wurtzite gallium nitride, (10-10) surface, thickness t = 8.3 Å | PBE | ionization potential: 5.7 eV [experiment: GaN (P63mc): ionisation energy 7.5 eV (p-type; sum of electron affinity and band gap)]
orthorhombic calcium stannate, (001) surface, thickness t = 11.2 Å | PBE | ionization potential: 6.1 eV [experiment: CaSnO3 (Pnma): ionisation energy 8.305 eV (film, 12 nm, in situ UPS)]